We ran r2SCAN on WReO6 [Cmmm, no. 65] and found that its cell volume per atom is 14.9 A^3/atom. We ran MACE-MPA-0 (machine-learned potential) on trimolybdenum phosphide [I-42m, no. 121] and found that its cell volume per atom is 14.3 A^3/atom. Experimentally, it has a volume of 14.46 Å³/atom (173 K, diffraction).